Crystal; Symmetry; System; Theory; Result; experimental value
FeMnOS; R3m, rhombohedral; -; WC; "density of states within about 0.2 eV of the Fermi level 0.865 states/eV per atom; mean Fermi velocity 2.664 10⁵ m/s; spin polarisation near the Fermi level -35.66 %; largest spin moment on one atom 3.588 μB"; -
Li2N2S3O3; C2; -; DFT (LDA); volume 13 Å³/atom; -
MoFeSr3O7; I4mm, tetragonal; -; PBE+U; formation energy -2.7 eV/atom; -
hcp Ni; P63/mmc, hexagonal; -; DFT (LDA); volume 10 Å³/atom; Ni (Fm-3m): volume 10.94 Å³/atom (diffraction)
Zn2MgO3; P63mc, hexagonal; +2.4% uniaxial strain along [1-100]; DFT-PBEsol; volume 12 Å³/atom; -
Ru2SrPbO6; Amm2, orthorhombic; -; DFT (LDA); density of states within about 0.2 eV of the Fermi level 0.596 states/eV per atom; -
OsNa2Se4; P-62m, hexagonal; -; SevenNet-l3i5 (machine-learned potential); bulk modulus 29 GPa; -
Sn2Au3Ni3; R3m, rhombohedral; at 20 GPa; DFT-PBEsol; volume 14 Å³/atom; -